Simulation summary

[B3LYP] CsTa3O6(SeO3)2 (P-3m1): volume per atom = 16.6 A^3/atom [observed: volume = 15.47 Å³/atom (293 K, diffraction)]
[r2SCAN+U] hematite (Fe2O3): C33 = 318 GPa, C44 = 89.3 GPa, C66 = 95.2 GPa [observed: C33 = 299.2 GPa (single crystal, 298 K, ultrasonic), C44 = 85.69 GPa (hematite, single crystal, 298 K), C66 = 93.5 GPa (hematite, single crystal)]
[revPBE] KEuSiS4 (P21): volume per atom = 28.3 A^3/atom [observed: volume = 24.64 Å³/atom (170 K, diffraction)]
[r2SCAN+U with independent particles and HSE06's gap, at 589 nm] Gd2CuO4 (I4/mmm), on the r2SCAN+U structure: refraction index = 2.26, birefringence = 0.359
[GGA-PBE] Tl6SI4 (P4/mnc): volume per atom = 41.4 A^3/atom [observed: volume = 36.69 Å³/atom (293 K, diffraction)]
[evGW0] rock salt SrS (Fm-3m), on the r2SCAN+rVV10 structure: theoretical bandgap energy = 4.60 eV [observed: band gap = 4.1 eV]
[GGA-PBE] scheelite-type BaMoO4 (I41/a) (remark: the highest polar mode's): transverse optical phonon frequency at the Γ point = 789 1/cm
[rev-vdW-DF2] monoclinic Sr2CaWO6: theoretical minimum direct band gap = 3.19 eV [observed: optical gap = 3.6 eV (at room temperature, from the onset of optical absorption)]
[r2SCAN0] PbBi2S4 (Pnma) (remark: it relaxed far from the starting structure): volume per atom = 25.9 A^3/atom [observed: volume = 25.19 Å³/atom (diffraction)]
[r²SCAN] SrB6 (Pm-3m): volume per atom = 10.5 A^3/atom
[HSE06+D3] orthorhombic Sb2Se3 (Pnma): volume per atom = 25.6 A^3/atom [observed: volume = 26.92 Å³/atom (diffraction)]
[r²SCAN] Fe2MnGa (Fm-3m): volume per atom = 12.8 A^3/atom
[DFT-LDA] tetragonal scheelite BiVO4: E_f = -2.25 eV per atom
[HSE] cubic Laves phase NbCr2: volume per atom = 13.5 A^3/atom [observed: volume = 14.13 Å³/atom (diffraction)]
[B3LYP] scheelite-type SrMoO4 (remark: the highest polar mode's): transverse optical phonon frequency at the Γ point = 810 1/cm
[r2SCAN0] RbOs2O6 β-pyrochlore (remark: in its own antiferromagnetic order): total magnetic moment per atom = 0.00 μ_B/atom
[r2SCAN+D4] BaTiSi3O9 (P-6c2): polycrystalline shear modulus G = 61.9 GPa, aggregate Young's modulus = 159 GPa, Poisson coefficient ν in the isotropic approximation = 0.284, C11 = 199 GPa, C12 = 70.5 GPa, C13 = 85.7 GPa
[an optimally tuned hybrid with spin-orbit coupling] chalcopyrite AgAlSe2, on the r2SCAN structure: theoretical minimum direct band gap = 2.89 eV [observed: band gap = 2.55 eV (chalcopyrite)]
[revPBE] HfAu2 (I4/mmm): volume per atom = 19.1 A^3/atom
[r2SCAN+D4] antifluorite Li2Te: theoretical minimum direct band gap = 3.88 eV
[AM05] K2EuGeSe5 (P21/c): spin moment per Eu atom = 6.71 Bohr magnetons
[vdW-DF-cx] LaTe3 (Cmcm): unit-cell edge length a = 4.390 Å, lattice parameter b = 26.057 Å, lattice parameter c = 4.386 Å [observed: a = 4.392, b = 26.245, c = 4.417 Å (powder XRD, on the paper's own axes)]
[HSE06+D3] CsSmGeSe4 (P212121): volume per atom = 29.7 A^3/atom [observed: volume = 31.04 Å³/atom (298 K, diffraction)]
[r2SCAN+D3] Tl2TeBr6 (P4/mnc) (remark: D3 may have made this false): volume per atom = 34.2 A^3/atom [observed: volume = 33.10 Å³/atom (diffraction)]